* stibnite Sb2S3, +1% [001] uniaxial strain: r2SCAN+D3(BJ) (remark: without LO-TO splitting) maximum zone-center phonon frequency (no LO-TO splitting) 346 cm^-1
* tetragonal ScMg2Sb (P4/mmm, #123): PET-OMAD-S (machine-learned potential) (remark: without LO-TO splitting) maximum zone-center phonon frequency (no LO-TO splitting) 272 cm^-1
* rhombohedral Sr2AuO2I (R-3m, #166): r2SCAN+D3(BJ) (remark: without LO-TO splitting) maximum zone-center phonon frequency (no LO-TO splitting) 596 cm^-1
* rhombohedral CSbO3 (R-3m, #166): rVV10 (remark: without LO-TO splitting) maximum zone-center phonon frequency (no LO-TO splitting) 1415 cm^-1
* monoclinic MgCdHg2Se4 (Cm, #8): r2SCAN (remark: without LO-TO splitting) maximum zone-center phonon frequency (no LO-TO splitting) 274 cm^-1
* SnSi3 (Cm), +3% biaxial strain in the (001) plane, other dimensions held: PBEsol (remark: without LO-TO splitting) maximum zone-center phonon frequency (no LO-TO splitting) 448 cm^-1
* tetragonal K2SeI4 (I4/mmm, #139): SevenNet-0 (machine-learned potential) (remark: without LO-TO splitting) maximum zone-center phonon frequency (no LO-TO splitting) 148 cm^-1
* hexagonal WVTiC3 (P-6, #174): HSE06 (remark: without LO-TO splitting) maximum zone-center phonon frequency (no LO-TO splitting) 684 cm^-1
* monoclinic HfS3 (P21/m, #11): HSE06+D3 (remark: without LO-TO splitting) maximum zone-center phonon frequency (no LO-TO splitting) 554 cm^-1 [experimental value: highest zone-centre phonon = 524 cm⁻¹ (monoclinic P2_1/m, single crystal, 300 K, Raman)]
* NiWO4 (P2/c): HISS (remark: not the ground state; without LO-TO splitting) maximum zone-center phonon frequency (no LO-TO splitting) 952 cm^-1 [experimental value: highest zone-centre phonon = 892 cm⁻¹ (monoclinic wolframite, single crystal, 300 K, polarized Raman scattering)]
* Cs2TeBr3Cl3 (Cm): PBEsol (remark: doubtful: it relaxed to a cell whose proportions differ from the given one's by over 8%; without LO-TO splitting) maximum zone-center phonon frequency (no LO-TO splitting) 254 cm^-1
* cubic MgAgNiAl (F-43m, #216): LDA (remark: without LO-TO splitting) maximum zone-center phonon frequency (no LO-TO splitting) 305 cm^-1